DFT results

GGA-PBE predicts that orthorhombic hydrogen fluoride (HF) [Cmc2_1] has a cell volume per atom of 11.8 Å3/atom.
r²SCAN gives tetragonal Ni2La3B14 [I4/mmm] a magnetic moment of 0.00 μ_B/atom.
r²SCAN predicts that CrPd7Si [P4/nmm] has a calculated density of 10.13 g/cm³, an energy above the lowest-energy combination of other phases of 75 meV atom⁻¹, a crystal binding energy relative to isolated atoms of 4.37 eV/atom and a total DOS at the Fermi energy of 0.99 per eV per atom.
r2SCAN+rVV10 gives Cs7Bi5Sb6 [R-3m] a cell volume per atom of 39.7 Å3/atom.
r²SCAN gives tetragonal CrLaC2 [P4/nmm] a magnetic moment of 0.00 μ_B/atom.
r2SCAN+rVV10 predicts that orthorhombic Zn5Pt2Ir [Pnma] has a magnetic moment of 0.00 μ_B/atom.
HSE06 with spin-orbit coupling predicts that monoclinic Cu2SiTe3 [Cc] has a theoretical band gap Eg of 0.68 eV.
GGA-PBE gives orthorhombic palladium dioxide (PdO2) [Pbcn] a theoretical band gap Eg of 0.12 eV.
r2SCAN+rVV10 gives trigonal ThLaBr [P-3m1] a formation energy from the elements of -0.91 eV/atom.
r2SCAN+rVV10 gives Bi2Sn2Se2S3 [Pnma] a cell volume per atom of 27.5 Å3/atom.
GGA-PBE gives orthorhombic GaCu2BaS4 [Ama2] a cell volume per atom of 22.6 Å3/atom.
r2SCAN+rVV10 predicts that rock-salt thorium mononitride [Fm-3m] has a formation energy from the elements of -1.80 eV/atom. Experimentally, it has a formation enthalpy of -391.2 kJ/mol (298.15 K, National Bureau of Standards selected value).
r2SCAN linear response gives Fe3O2F5 [P-1] (transition: Curie) a Weiss constant θ from linear-response Jij of -945 K and a magnon bandwidth from linear-response theory of 111 meV.
r²SCAN predicts that tetragonal InCsTe2 [I4/mcm] has a calculated density of 5.15 g/cm³, an energy above the lowest-energy combination of other phases of 14 meV atom⁻¹ and a crystal binding energy relative to isolated atoms of 2.83 eV/atom.
r²SCAN gives PbZrF8 [P422] a cell volume per atom of 11.3 Å3/atom.
r2SCAN+U+rVV10 predicts that stibivanite-2M (VSb2O5) has a cell volume per atom of 14.4 Å3/atom. As measured, VSb2O5 (C2/c) has a volume of 14.76 Å³/atom (diffraction).